titanium oxide (TiO2) (Pnma), (001)-oriented surface, 18.0 Å film by SCAN => theoretical VBM–CBM gap 3.0 eV [expt.: bulk TiO2 (anatase, I41/amd): band gap 3.2 eV (bulk value)]
osmium antimonide (OsSb2) (Pnnm) by LDA => enthalpy of formation 0.1 eV/atom [expt.: formation enthalpy -22.2 kJ/mol (powder, high-temperature direct synthesis calorimetry)]
In5AlAs5P (Pmm2) by WC (remark: doubtful: it includes the strain energy of another functional's geometry) => mixing enthalpy with respect to Pmm2 In5AlP6 and Pmm2 In5AlAs6 2.357 meV/atom
scandium indium nitride (ScInN2) (R-3m), Pb_Sc, 1 in 7 by GGA-PBE (remark: doubtful: the moment doesn't fit the electron count, so bands are partly filled on this k-mesh) => total magnetic moment per cell 0.866 μ_B, max. atomic spin moment ms 0.114 μ_B
indium gallium aluminum phosphide (InGaAl2P4) (Cm), (010)-oriented surface, 7.9 Å film by GGA-PBE (remark: doubtful: it includes the strain energy of another functional's geometry) => surface energy γ 0.7 J/m²
sodium bismuth sulfide (NaBiS2) (R-3m), (11-20)-oriented surface, 8.0 Å film by HSE06@PBE => E_vac − E_VBM 5.2 eV
Te, slab model of the (10-11) surface, about 10 Å thick, with Se for the outermost Te by GGA-PBEsol => theoretical direct band gap 0.215 eV
ThCr2Si2-type As2BaRh2, P_As, 1 in 10 by LAK => DOS near EF (about ±0.4 eV) 0.656 states/eV per atom